[vdW-DF3-opt1] tetragonal In4 Sc5 Zr1 (P4/mmm, tetragonal): calculated band gap = 0.00 eV
[HSE12s] rhombohedral Ba1 C2 F2 O6 Pb2 (R-3m, rhombohedral): calculated band gap = 5.54 eV
[DFT (PBEsol)] trigonal Co1 O6 Pt2 (P-31m, trigonal), (11-20)-oriented surface, 10.2 Å thick film: calculated band gap = 0.00 eV
[hybrid DFT (HSE06)] orthorhombic Ir1 Ti1 V2 (Ama2, orthorhombic), (110)-oriented surface, 5.9 Å thick film: calculated band gap = 0.00 eV
[AM05] Tl3SeF (P21/m): calculated band gap = 0.43 eV
[hybrid DFT (HSE06)] tetragonal Au1 Ga3 Sc4 (P4/mmm, tetragonal), (110)-oriented surface, 4.7 Å thick film: calculated band gap = 0.00 eV
[HSE12s] Ge1 Mn5, (100) surface slab, ≈7-Å-thick layer: calculated band gap = 0.00 eV
[BLYP] orthorhombic Hf1 In2 Ir2 Pd1 Ti2 Zn1 (Amm2, orthorhombic): calculated band gap = 0.00 eV
[DFT (r2SCAN)] tetragonal Ca1 Hf1 O8 V2 (I-4m2, tetragonal): calculated band gap = 2.93 eV
[HSE12s] tetragonal Ni1 Ru4 Zr5 (P4/mmm, tetragonal), (110)-oriented surface, 9.1 Å thick film: calculated band gap = 0.00 eV
[hybrid DFT (HSE06)] monoclinic As1 In4 Sb3 (C2/m, monoclinic), (010)-oriented surface, 10.4 Å thick film: calculated band gap = 0.00 eV
[HISS] Hg1 I2 Mg1, (11-20) surface slab, about 8 Å thick, orientation given in the ordered crystal's axes, with chlorine in place of the outermost iodine: calculated band gap = 2.56 eV
[hybrid DFT (HSE06)] PtGe2 (platinum digermanide), (110) surface slab, ≈11 Å thick, Pt → Pd substitution at the outermost Pt sites: calculated band gap = 0.00 eV
[vdW-DF3-opt2] orthorhombic Mo2 Nb1 W3 (Imma, orthorhombic): calculated band gap = 0.00 eV
[PBE0] monoclinic Li2 Mg1 S1 Se3 Sn1 (Pc, monoclinic): calculated band gap = 3.72 eV
[HSEsol] CrPd4 (I4/m) (remark: not the ground state): calculated band gap = 0.00 eV
[DFT (r2SCAN)] triclinic As1 La1 P5 Y5 (P1, triclinic): calculated band gap = 0.00 eV
[HSE12s] tetragonal Bi1 Te3 Y4 (I4/mmm, tetragonal), (100)-oriented surface, 12.2 Å thick film: calculated band gap = 0.00 eV
[hybrid DFT (HSE06)] hexagonal B2 Ir3 Y1 (P6/mmm, hexagonal): calculated band gap = 0.00 eV
[hybrid DFT (HSE06)] Ta9Nb2 (C2/m): calculated band gap = 0.00 eV
[DFT (r2SCAN)] rhombohedral Ag3 Mg2 Sc2 (R-3m, rhombohedral), (10-11)-oriented surface, 8.1 Å thick film: calculated band gap = 0.00 eV
[hybrid DFT (HSE06)] tetragonal Ca1 N1 O2 Ta1 (I4/mcm, tetragonal), (100)-oriented surface, 8.1 Å thick film: calculated band gap = 2.84 eV; vs measured: bulk Ca1 N1 O2 Ta1 (perovskite, Pnma): optical gap = 2.4 eV (powder, 298 K, diffuse reflectance onset)
[PBE0-1/3] orthorhombic Ge1 O2 Si1 Sr6 (Pmn2_1, orthorhombic): calculated band gap = 1.75 eV
[r2SCANh] BaCuO4 (P-1): calculated band gap = 1.91 eV
[hybrid DFT (HSE06)] tetragonal Al5 Ni1 (P4/mmm, tetragonal), (110)-oriented surface, 5.9 Å thick film: calculated band gap = 0.00 eV
[MS-PBEl] tetragonal Au1 Hf2 N1 Zr1 (P4/mmm, tetragonal): calculated band gap = 0.00 eV
[HSEsol] YWN3 (Ama2), (100) surface, 7.5 Å film: calculated band gap = 3.05 eV
[HSE06+D3] rhombohedral Bi2 Se2 Te1 (R3m, rhombohedral), 2D form, layer count 1: calculated band gap = 1.41 eV; vs measured: bulk Bi2 Se2 Te1 (alloy, R-3m): band gap = 0.25 eV (ARPES at 10-80 K)
[HISS] tetragonal Al1 La1 Pt1 Si2 (I4mm, tetragonal), (100)-oriented surface, 10.9 Å thick film: calculated band gap = 0.00 eV
[M08-HX] ZnCdHgS3 (Cc): calculated band gap = 4.21 eV
[hybrid DFT (HSE06)] cubic CdO2 (Pa-3): calculated band gap = 3.07 eV
[DFT (r2SCAN)] ScZrP2 (R-3m): calculated band gap = 0.00 eV